Si3C [P-4m2] | PBE | density of states within about 0.2 eV of the Fermi energy: 0.112 states/eV per atom
CuGd2O4 [I4/mmm], -1% uniaxial strain along [001] | PBE (remark: doubtful) | density of states within about 0.2 eV of the Fermi energy: 0.111 states/eV per atom | spin polarization near EF: 6.83 %
MnCrSb2O6 [R3] | PBE+U | ΔHf: -1.84 eV/atom
Fe2CoMn2 [I4mm] | LDA | net magnetization: 1.77 Bohr magnetons per atom
MoN [P63/mmc], -2.4% biaxial strain in the (0001) plane | PET-OMAD-S (machine-learned potential) | E_strain: 22.32 meV/atom | average in-plane normal stress (+ tensile, − compressive): -15.92 GPa
NiAs-type SnPt, +1% uniaxial strain along [11-20] | PBE | lattice parameter c: 5.507 angstrom | volumetric mass density: 12.46 g/cc | average nearest-neighbor distance: 2.768 angstrom | shortest Sn nearest-neighbour distance: 2.782 angstrom | distance from tin to the furthest atom in its first coordination sphere: 2.784 angstrom | average lateral strain: -0.409 %; vs lab value: unstrained SnPt (NiAs type (B8), P63/mmc): a = 4.11, c = 5.44 Å; unstrained SnPt (niggliite, nickeline group, P63/mmc): density 13.18 g/cm³
Nb2TaK3O9 [P4mm] | PBEsol | ΔHf: -2.68 eV/atom
CrTa [Cmmm] | MACE-MPA-0 (machine-learned potential) | ΔHf: 0.13 eV/atom
LaB6 [Pm-3m], +1.5% uniaxial strain along [001], other dimensions held | r2SCAN | density of states within about 0.2 eV of the Fermi energy: 0.126 states/eV per atom | E_strain: 3.358 meV/atom | uniaxial normal stress (compression negative): 7.098 GPa
B3N2As [Imm2] | PET-MAD-S 1.6 (machine-learned potential) | ΔHf: -0.30 eV/atom
Fe3GaC [Pm-3m] | PBEsol | volume: 10.3 Å^3/atom
Al5Ti3 [Pmmm], +3% biaxial strain in the (010) plane | PBEsol | distance from aluminum to the furthest atom in its first coordination sphere: 2.943 angstrom | strain perpendicular to the (010) plane: -2.283 %
Cu8Ag2TaY [R3m] | SevenNet-l3i5 (machine-learned potential) | incompressibility: 131 GPa
anti-CdCl2-type Cs2O [R-3m], -1.2% biaxial strain in the (0001) plane | PBEsol | volume: 33.5 Å^3/atom; vs lab value: unstrained Cs2O (R-3m): volume 33.10 Å³/atom (diffraction)
ordered AlP0.375As0.625 [Amm2] | SCAN | harmonic mean of the directional hole effective masses: 0.325 m_e
Mo3Ni [Pm-3m] | SCAN (remark: doubtful: it includes the strain energy of another functional's geometry) | ΔHf: 0.16 eV/atom
SbVTe4, 2D form, +3% uniaxial strain in its plane, at right angles to a shortest lattice vector | PBE | density of states within about 0.2 eV of the Fermi energy: 0.482 states/eV per atom | spin polarization near EF: 22.86 % | largest single-site spin moment (m_max): 1.351 Bohr magnetons | in-plane uniaxial stress (+ tensile, − compressive): 1.275 N/m
ZrTi3Se8 [Cmmm] | PBE | volume: 24.0 Å^3/atom
GaSc3O6 [R3], on the lattice of In3GaO6 | PBE+SOC | calculated minimum direct band gap: 4.127 eV
anatase-type SnO2, +2.4% biaxial strain in the (001) plane, other dimensions held | PBEsol | conduction-band effective mass: 0.21 m_e; vs lab value: unstrained SnO2 (P42/mnm): electron mass 0.3 m_e (density-of-states)
NiSrGeO4 [Pnma] | PBE+U | volume: 14.3 Å^3/atom
PbHgS2 [R-3m] | LDA (remark: without LO-TO splitting) | highest Γ-point phonon frequency: 242 1/cm
NbTaTl2O6 [P4/mmm], +3% uniaxial strain along [110] | PBE (remark: doubtful: it includes the strain energy of another functional's geometry) | E_strain: 3.032 meV/atom
La2ScAlO6 [P4/mbm] | SevenNet-0 (machine-learned potential) | ΔHf: -3.43 eV/atom
wurtzite InAs [P63mc] | PBEsol | incompressibility: 56 GPa; vs lab value: InAs (4-coordinated, F-43m): bulk modulus 59.2 GPa
ordered MnS0.5Te0.5 [P3m1] | r2SCAN (remark: not the ground state) | net magnetization: 2.50 Bohr magnetons per atom
monoclinic ZrO2, +1.5% uniaxial strain along [010], other dimensions held | PBEsol | conduction-band effective mass: 1.33 m_e
Ti2WHfO8 [Cm], +3% uniaxial strain along [010] | r2SCAN | distance from oxygen to the furthest atom in its first coordination sphere: 2.272 angstrom | average lateral strain: -0.746 %
Al4CuRu [Cmmm], -1% biaxial strain in the (100) plane | r2SCAN | density of states within about 0.2 eV of the Fermi energy: 0.292 states/eV per atom | E_strain: 2.269 meV/atom | average in-plane normal stress (+ tensile, − compressive): -2.714 GPa
L12 PtFe3, +2.4% biaxial strain in the (001) plane, other dimensions held | PBEsol | density of states within about 0.2 eV of the Fermi energy: 1.124 states/eV per atom | mean carrier speed at the Fermi energy: 3.100 10⁵ m/s | spin polarization near EF: -60.40 % | largest single-site spin moment (m_max): 2.717 Bohr magnetons | E_strain: 15.96 meV/atom | average in-plane normal stress (+ tensile, − compressive): 8.334 GPa; vs lab value: unstrained PtFe3 (ordered fcc, Pm-3m): ordered moment 2.7 μB (for Fe)
W3MoSe8 [Imm2], -1% biaxial strain in the (001) plane | GFN1-xTB (tight binding) | harmonic mean of the directional hole effective masses: 0.700 m_e | E_strain: 1.587 meV/atom | average in-plane normal stress (+ tensile, − compressive): -1.373 GPa
delta-TiH2 [Fm-3m] | r2SCAN (remark: doubtful: the cell is unstable against strain in DFT) | elastic modulus C11: 102.6 GPa | elastic modulus C12: 172.2 GPa | elastic modulus C44: -40.81 GPa